At the r²SCAN+rVV10 level, behierite (tantalum orthoborate) (remark: without LO-TO splitting) shows a highest optical phonon frequency at Γ of 1011 1/cm.
At the r²SCAN+rVV10 level, YTl<sub>2</sub>LiCl<sub>6</sub> (Fm-3m, no. 225) (remark: without LO-TO splitting) shows a highest optical phonon frequency at Γ of 312 1/cm.
According to r2SCAN meta-GGA, RbTlI3Br (I4mm) (remark: without LO-TO splitting) has a highest optical phonon frequency at Γ of 166 1/cm.
At the r2SCAN meta-GGA level, PaLiN<sub>2</sub> (R-3m, no. 166) (remark: without LO-TO splitting) shows a highest optical phonon frequency at Γ of 637 1/cm.
According to r²SCAN+rVV10, CdCl (C2/m) (remark: without LO-TO splitting) has a highest optical phonon frequency at Γ of 226 1/cm.
According to r2SCAN meta-GGA, NaLiSO<sub>4</sub> (sodium lithium sulfate) (P2<sub>1</sub>2<sub>1</sub>2<sub>1</sub>, no. 19) (remark: without LO-TO splitting) has a highest optical phonon frequency at Γ of 1184 1/cm.
According to r²SCAN+D4, YLiP<sub>2</sub>S<sub>6</sub> (P-31c, no. 163) (remark: without LO-TO splitting) has a highest optical phonon frequency at Γ of 574 1/cm.
According to HSE06 hybrid DFT, TlSbF4 (P21/m) (remark: without LO-TO splitting) has a highest optical phonon frequency at Γ of 536 1/cm.
According to r2SCAN meta-GGA, LiZnAs (P4/nmm) (remark: without LO-TO splitting) has a highest optical phonon frequency at Γ of 315 1/cm.
At the r2SCAN meta-GGA level, Hf<sub>2</sub>SrRaO<sub>6</sub> (Cmcm, no. 63) (remark: without LO-TO splitting) shows a highest optical phonon frequency at Γ of 814 1/cm.
At the r²SCAN+rVV10 level, K2NiF4-type ZrBa<sub>2</sub>O<sub>4</sub> (remark: without LO-TO splitting) shows a highest optical phonon frequency at Γ of 538 1/cm.
According to r2SCAN meta-GGA, NiK<sub>2</sub>P<sub>2</sub> (Cmcm, no. 63) (remark: without LO-TO splitting) has a highest optical phonon frequency at Γ of 503 1/cm.
At the r2SCAN meta-GGA level, LuSr<sub>2</sub>SbO<sub>6</sub> (Fm-3m, no. 225) (remark: without LO-TO splitting) shows a highest optical phonon frequency at Γ of 821 1/cm.
At the r2SCAN meta-GGA level, NbKB<sub>2</sub>O<sub>6</sub> (Pmn2<sub>1</sub>, no. 31) (remark: without LO-TO splitting) shows a highest optical phonon frequency at Γ of 1507 1/cm.
According to r2SCAN meta-GGA, Na<sub>7</sub>H<sub>2</sub>P<sub>3</sub>O<sub>12</sub> (Pmn2<sub>1</sub>, no. 31) (remark: without LO-TO splitting) has a highest optical phonon frequency at Γ of 3257 1/cm.
According to r2SCAN meta-GGA, OsSbAs (Pmn2<sub>1</sub>, no. 31) (remark: without LO-TO splitting) has a highest optical phonon frequency at Γ of 284 1/cm.
According to r²SCAN+rVV10, Al<sub>2</sub>YAsSe<sub>6</sub> (P1, no. 1) (remark: without LO-TO splitting) has a highest optical phonon frequency at Γ of 407 1/cm.
According to r²SCAN+rVV10, BiSBr (bismuth sulfide bromide) (C2/m, no. 12) (remark: without LO-TO splitting) has a highest optical phonon frequency at Γ of 288 1/cm. When BiSBr (Pnma) is measured, the highest zone-centre phonon is 286.7 cm⁻¹ (Raman spectroscopy).
According to r²SCAN+U, LiCoO2 (P6_3/mmc, no. 194) (remark: without LO-TO splitting) has a highest optical phonon frequency at Γ of 685 1/cm. Experimentally, LiCoO2 (rhombohedral layered, R-3m) has a highest zone-centre phonon of 595 cm⁻¹ (Raman spectroscopy).
At the r2SCAN meta-GGA level, Tl3PO4 (P63) (remark: without LO-TO splitting) shows a highest optical phonon frequency at Γ of 1010 1/cm.
At the r²SCAN+D4 level, LuOAt (Pmmn, no. 59) (remark: without LO-TO splitting) shows a highest optical phonon frequency at Γ of 526 1/cm.
According to r2SCAN meta-GGA, WSI (F-43m, no. 216) (remark: without LO-TO splitting) has a highest optical phonon frequency at Γ of 435 1/cm.
At the r2SCAN meta-GGA level, NaOCN (R3m) (remark: without LO-TO splitting) shows a highest optical phonon frequency at Γ of 2270 1/cm.
At the r2SCAN meta-GGA level, MgBeS2 (I-42d) (remark: without LO-TO splitting) shows a highest optical phonon frequency at Γ of 538 1/cm.
At the r2SCAN meta-GGA level, LiAlC<sub>2</sub>N<sub>4</sub> (Pbcn, no. 60) (remark: without LO-TO splitting) shows a highest optical phonon frequency at Γ of 2320 1/cm.
At the r²SCAN+rVV10 level, KLiBe2F6 (P42/nnm) (remark: without LO-TO splitting) shows a highest optical phonon frequency at Γ of 988 1/cm.
At the DFT (PBEsol) level, ReTaO<sub>6</sub> (R3, no. 146) (remark: without LO-TO splitting) shows a highest optical phonon frequency at Γ of 1042 1/cm.
According to r²SCAN+rVV10, Sn<sub>6</sub>TiF<sub>16</sub> (C2/c, no. 15) (remark: without LO-TO splitting) has a highest optical phonon frequency at Γ of 604 1/cm.
According to r2SCAN meta-GGA, GeSi2O6 (C2) (remark: without LO-TO splitting) has a highest optical phonon frequency at Γ of 1120 1/cm.
According to r2SCAN meta-GGA, PaCsB<sub>2</sub>O<sub>6</sub> (Pmn2<sub>1</sub>, no. 31) (remark: without LO-TO splitting) has a highest optical phonon frequency at Γ of 1472 1/cm.
According to r2SCAN meta-GGA, ZnInGaSe4 (I-4) (remark: without LO-TO splitting) has a highest optical phonon frequency at Γ of 258 1/cm.
At the r²SCAN+rVV10 level, CdCs<sub>6</sub>Te<sub>4</sub> (P6<sub>3</sub>mc, no. 186) (remark: without LO-TO splitting) shows a highest optical phonon frequency at Γ of 122 1/cm.